Experimentally, unstrained GaP (zinc blende, F-43m) has a highest zone-centre phonon of 367 cm⁻¹ (Raman spectroscopy). At the PET-MAD-S 1.6+D3(BJ) (machine-learned potential) level, hexagonal GaP (gallium phosphide) [P6₃mc] (on the lattice of InP) (remark: without LO-TO splitting) shows a highest zone-center phonon frequency of 286 cm-1. According to MACE-MPA-0 (machine-learned potential), rhombohedral Li₂CdSnPb₂ [R3m] (remark: without LO-TO splitting) has a highest zone-center phonon frequency of 263 cm-1. According to PBE+D3(BJ), orthorhombic PbGeO₃ (lead metagermanate) [Cmcm] (remark: without LO-TO splitting) has a highest zone-center phonon frequency of 624 cm-1. When unstrained NiO (R-3m) is measured, the highest zone-centre phonon is 398.6 cm⁻¹ (295 K, infrared reflectivity). According to DFT (r2SCAN), NiO [P42/mmc] (-1% uniaxial strain along [100]) (remark: without LO-TO splitting) has a highest zone-center phonon frequency of 704 cm-1. According to DFT (r2SCAN), rock-salt lanthanum monoselenide [Fm3̄m] (remark: without LO-TO splitting) has a highest zone-center phonon frequency of 180 cm-1. According to SevenNet-l3i5 (machine-learned potential), Ca2Zr2SSe5 [Amm2] (remark: without LO-TO splitting) has a highest zone-center phonon frequency of 360 cm-1. According to DFT (PBEsol), GeSiO4 [Cmmm] (on the lattice of SnSiO4) (remark: without LO-TO splitting) has a highest zone-center phonon frequency of 710 cm-1. Measurements on unstrained K2PdCl4 (P4/mmm) find a highest zone-centre phonon of 336 cm⁻¹ (vibrational spectroscopy). According to DFT (PBEsol), K2PdCl4 [P4/mmm] (+0.75% biaxial strain in the (001) plane) (remark: without LO-TO splitting) has a highest zone-center phonon frequency of 334 cm-1.